{"formula": "SnSi4C3Ge2", "sg": "Cm", "case": "neutral Si vacancy (site 3 of 4), 30-atom cell, from the pure elements", "xc": "PBEsol", "remark": "doubtful: it includes the strain energy of another functional's geometry", "formation energy [eV]": 4.59}
{"formula": "MgO", "case": "(001)-cut slab, ca. 8 Å thick, outermost magnesium exchanged for nickel", "xc": "LDA+U", "ionization potential [eV]": 5.05}
{"formula": "Ge2STe (11-20)", "sg": "No. 160", "case": "d_slab = 6.0 Å", "xc": "HSE06@PBE", "theoretical smallest direct gap [eV]": 1.094}
{"formula": "KHg2 (110)", "sg": "No. 74", "case": "d_slab = 4.3 Å", "xc": "LDA", "theoretical band gap [eV]": 0.00, "expt.": "bulk KHg2 (Imma): band gap = 0 eV (a metal, no gap)"}
{"formula": "SnSiO4", "sg": "No. 109", "xc": "PBEsol", "hole mass (harmonic mean over directions) [m_e]": 1.372, "shear modulus (Hill average) [GPa]": 94.95, "Young's modulus (Hill average) [GPa]": 248.4, "elastic constant C11 [GPa]": 411.4, "elastic constant C12 [GPa]": 11.50, "elastic constant C13 [GPa]": 156.3}
{"formula": "Rb3Mn2Cl7", "sg": "No. 139", "xc": "TPSS", "largest spin moment on one atom [μB]": 4.519, "expt.": "ordered moment = 4.3 μB (Sr3Ti2O7 type, for Mn, along c, precipitated from solution, neutron diffraction)"}
{"formula": "tetragonal PbTiO3", "xc": "LDA", "volume [Å³ per atom]": 12.1, "expt.": "volume = 12.68 Å³/atom (298 K, diffraction)"}
{"formula": "CeNiAs", "sg": "No. 194", "case": "neutral Ni vacancy, supercell of 24 atoms", "xc": "PBEsol", "remark": "doubtful", "density of states within about 0.4 eV of the Fermi level [states/eV per atom]": 1.775, "spin polarisation near the Fermi level [%]": 57.02}
{"formula": "Mn5O8", "sg": "No. 12", "xc": "PBE", "remark": "doubtful: this method may have relaxed the cell to another structure than the given one", "lattice constant a [Å]": 9.832, "lattice constant b [Å]": 5.732, "lattice constant c [Å]": 4.920, "expt.": "a = 10.372, b = 5.733, c = 4.86 Å (298 K, neutron powder diffraction, on the paper's own axes)"}
{"formula": "GaAl4P5 (100)", "sg": "No. 44", "case": "d_slab = 7.8 Å", "xc": "PBE", "ionization potential [eV]": 5.70}
{"formula": "Ca3BN3 (110)", "sg": "No. 123", "case": "d_slab = 5.1 Å", "xc": "HSE06@PBE", "theoretical smallest direct gap [eV]": 1.904}
{"formula": "ZrSi2 (001)", "sg": "No. 63", "case": "d_slab = 3.7 Å", "xc": "LDA", "density of states within about 0.2 eV of the Fermi level [states/eV per atom]": 0.578}
{"formula": "InAs", "case": "(110) film, about 13 Å thick", "xc": "SCAN", "electron affinity [eV]": 4.39}
{"formula": "Sn2SeTe", "sg": "R-3m", "case": "(11-20) surface, 6.5 Å film", "xc": "revTPSS", "work function [eV]": 4.26}
{"formula": "Mg2CdZn3Te6", "sg": "No. 156", "case": "neutral Zn vacancy (site 1 of 3), 36-atom supercell, elemental reference states", "xc": "revPBE", "remark": "doubtful: it includes the strain energy of another functional's geometry", "formation energy [eV]": 2.15}
{"formula": "LaY3O6", "sg": "No. 8", "xc": "PBEsol", "lattice constant a [Å]": 13.30, "lattice constant b [Å]": 3.673, "lattice constant c [Å]": 6.500, "density [g/cm³]": 5.968, "mean distance to the nearest neighbour [Å]": 2.252, "β of the conventional cell [°]": 118.5}
{"formula": "Ge2Si", "sg": "No. 139", "case": "2D sheet, 1 ML", "xc": "LDA (VWN)", "theoretical band gap [eV]": 0.00}
{"formula": "Ga3AlAs2Sb2", "sg": "No. 156", "xc": "PBE", "lattice constant a [Å]": 4.215, "lattice constant c [Å]": 13.90, "density [g/cm³]": 4.889, "mean distance to the nearest neighbour [Å]": 2.545, "shortest distance between two atoms [Å]": 2.497}
{"formula": "ZrTiO4 (001)", "sg": "No. 13", "case": "d_slab = 12.7 Å", "xc": "HSE06", "theoretical smallest direct gap [eV]": 3.841, "expt.": "bulk ZrTiO4 (alloy, Pbcn): band gap = 3.65 eV (diffuse reflectance at room temperature)"}
{"formula": "rhombohedral Sb", "sg": "R-3m", "case": "(0001) surface, 7.4 Å film", "xc": "PBEsol", "surface energy [J/m²]": 0.27}
{"formula": "B2AsSb (11-20)", "sg": "No. 160", "case": "d_slab = 7.1 Å", "xc": "PBE", "electron affinity [eV]": 4.63}
{"formula": "CdZnTe2", "sg": "No. 115", "case": "Ag incorporated on the Cd sublattice, doped with 12.5% silver", "xc": "LDA", "lattice constant a [Å]": 4.338, "lattice constant c [Å]": 6.305, "mean distance from the doped site to its 4 nearest neighbours [Å]": 2.688, "change in volume per atom [%]": -1.107}
{"formula": "LaBiO2I2", "sg": "No. 99", "case": "2D sheet, layer count 2", "xc": "HSE06@PBE", "remark": "doubtful", "electron affinity [eV]": 4.97}
{"formula": "In2SeS", "sg": "Cm", "case": "sheet, 3 layers", "xc": "r2SCAN+D3(BJ)", "mean distance to the nearest neighbour [Å]": 2.584, "height between the outermost atoms [Å]": 12.31, "mean spacing of the layers [Å]": 4.594}